First-principles data

crystal & symmetry & case & theory & remark & result & expt. \\
\hline
rhombohedral CaRhSb$_{2}$ & R3m & - & DFT (PBEsol) & - & D(E) averaged from about 0.4 eV below to about 0.4 eV above E$_{F}$ 0.420 states/eV per atom & - \\
K4Ta3NbO12 & R-3m & Sr substituting for K (site 1 of 2), 1 in 8 & vdW-DF2 & - & calculated largest gap near E$_{F}$ 2.112 eV; calculated energy gap between occupied and unoccupied states 0.000 eV & - \\
tetragonal Sc$_{2}$RuPd & P4/mmm & - & v2-sregTM & - & D(E) averaged from about 0.2 eV below to about 0.2 eV above E$_{F}$ 0.302 states/eV per atom; average band velocity magnitude at E$_{F}$ 5.064 10⁵ m/s & - \\
Ge2SnSi3C6 & P1 & - & DFT (PBEsol) & - & formation energy 0.49 eV/atom & - \\
trigonal GaAl$_{2}$AsSb$_{2}$ & P3m1 & - & r2SCAN+D3(BJ)-ATM & - & calculated energy gap between occupied and unoccupied states 0.124 eV & - \\
cubic Pd$_{3}$In & Pm-3m & - & DFT (r2SCAN) & - & V/N 16.1 Å^3/atom & - \\
triclinic Fe$_{4}$Co$_{6}$NiPd$_{5}$ & P-1 & - & MACE-MPA-0 (machine-learned potential) & doubtful: the cells may differ in a second way, such as a distortion that only some of them made, so their differences needn't come from the stated change & energy relative to the composition-weighted average of Fe$_{2}$Co$_{3}$Ni$_{3}$ and Fe$_{2}$Co$_{3}$Pd$_{3}$ in their C2/m forms 15.24 meV/atom & - \\
orthorhombic WPd$_{3}$ & Pmmn & - & DFT (PBEsol) & without LO-TO splitting & highest phonon wavenumber at q = 0 (without LO–TO splitting) 240 cm-1 & - \\
tetragonal Ba$_{2}$MgAu$_{3}$Zn$_{4}$ & P-4m2 & Cd incorporated on the Mg sublattice, 1 in every 4 substituted & DFT (r2SCAN) & - & substitution energy -0.15 eV & - \\
CdSnSb2 & - & (110) film, about 14 Å thick, with Bi for the outermost Sb & HSEsol & - & ionisation energy 4.72 eV & - \\
orthorhombic nickel disulphide (NiS$_{2}$) & Pnnm & - & PET-OMat-S (machine-learned potential) & - & V/N 15.1 Å^3/atom & NiS2 (Pa-3): volume 15.32 Å³/atom (295 K, diffraction) \\
Mg$_{2}$ZnSi & - & (010)-oriented film, thickness ≈ 8 Å, indices referred to the ordered cell, Cd substituted for the outermost Mg & DFT (r2SCAN) & - & work function φ 4.50 eV & - \\
triclinic Ba$_{2}$Mg$_{2}$Sb$_{3}$ & P-1 & neutral H interstitial defect, 28 atoms/cell & DFT (LDA) & doubtful & net spin magnetic moment per cell 0.425 Bohr magnetons; largest single-site spin moment (m$_{max}$) 0.117 Bohr magnetons & - \\
tetragonal NiPd$_{5}$Fe$_{2}$ & I4/mmm & - & DFT (PBEsol) & - & bulk elastic modulus 202 GPa & - \\
orthorhombic TaPd$_{2}$Au & Fmmm & - & HSE12s & - & calculated bandgap 0.00 eV & - \\
monoclinic Zr$_{3}$PdZn$_{8}$ & Cm & neutral vacant Zn site (site 1 of 4), 36 atoms/cell & r2SCAN+SOC & - & D(E) averaged from about 0.4 eV below to about 0.4 eV above E$_{F}$ 0.570 states/eV per atom & - \\
Au4Cu & I4/mmm & (101) surface, 5.7 Å film & MACE-MPA-0 (machine-learned potential) & - & γ$_{surf}$ 0.71 J/m^2 & Cu0.2Au0.8 (alloy): mean surface energy 1.14 J/m² (1123 K) \\
monoclinic ZnCd$_{5}$Se$_{3}$S$_{3}$ & Pm & - & HLE17 & - & hole effective mass (harmonic mean over directions) 0.461 m_e & - \\
monoclinic NiNb$_{2}$S$_{4}$Se$_{2}$ & C2/m & two-dimensional structure, 1 ML & rVV10 & - & cleaving energy 0.43 J/m^2 & - \\
tetragonal ScPt$_{9}$Sn$_{2}$ & P4/mmm & Bi incorporated on the Sn sublattice, 1 in every 4 substituted & rVV10 & doubtful: it includes the strain energy of another functional's geometry & substitution energy 1.45 eV & - \\
orthorhombic scandium sesquiselenide (Sc$_{2}$Se$_{3}$) & Pnma & - & PET-MAD-S 1.6 (machine-learned potential) & - & V/N 21.2 Å^3/atom & - \\
orthorhombic CaMgV$_{4}$O$_{10}$ & Amm2 & - & CHGNet 0.3.0 (machine-learned potential) & doubtful: the cell and its end members may not have kept one structure & energy relative to the composition-weighted average of MgV$_{2}$O$_{5}$ and CaV$_{2}$O$_{5}$ in their Cmcm forms 7.608 meV/atom & - \\
tetragonal CuIn$_{2}$PSe$_{2}$(1 0 0) surface & I-4m2 & 4.1 Å thick & DFT (LDA) & - & ionisation energy 4.98 eV & - \\
Sc3VO6 & R3 & - & DFT (r2SCAN) & - & magnetic moment per atom 0.20 μB per atom & - \\
monoclinic In$_{3}$BAs$_{2}$Sb$_{2}$ & Cm & - & MACE-MPA-0+D3(BJ) (machine-learned potential) & - & bulk elastic modulus 57 GPa & - \\
monoclinic WPt$_{2}$Ni$_{2}$ & C2/m & - & DFT (r2SCAN) & - & unit cell dimension a 8.320 Å; unit-cell edge length b 3.726 Å; unit-cell edge length c 5.990 Å; density 17.14 g/cm3; average nearest-neighbour interatomic distance 2.591 Å; β angle of the conventional unit cell 133.8 degrees & - \\
hexagonal LaAuSn(11-20) surface & P6$_{3}$mc & 9.5 Å thick & DFT (PBEsol) & - & D(E) averaged from about 0.2 eV below to about 0.2 eV above E$_{F}$ 0.365 states/eV per atom & - \\
tetragonal ScZrAl & I4mm & Ta incorporated on the Zr sublattice, 1 in every 9 substituted & SevenNet-l3i5 (machine-learned potential) & doubtful: it relaxed to a cell whose proportions differ from the given one's by over 8% & substitution energy 0.64 eV & - \\
tetragonal Ir$_{2}$Zn$_{2}$B & P4/mbm & - & DFT (PBEsol) & - & formation energy -0.23 eV/atom & - \\
hexagonal RhZn$_{2}$Al$_{6}$(10-10) surface & P-62m & 12.3 Å thick & HSE03 & - & calculated bandgap 0.00 eV & - \\
triclinic La$_{3}$Au$_{8}$In$_{3}$ & P-1 & neutral Au antisite on the La site (17-fold site), 28 atoms/cell & DFT (PBEsol) & - & mean radial displacement of the defect's first coordination shell (positive outward) -0.012 Å; maximum change in position of a host atom 0.190 Å & - \\
2H-NbSe2 & P63/mmc & Sb substituting for Nb, 1 in 8 & rMS-RPBEl & - & D(E) averaged from about 0.4 eV below to about 0.4 eV above E$_{F}$ 0.655 states/eV per atom & - \\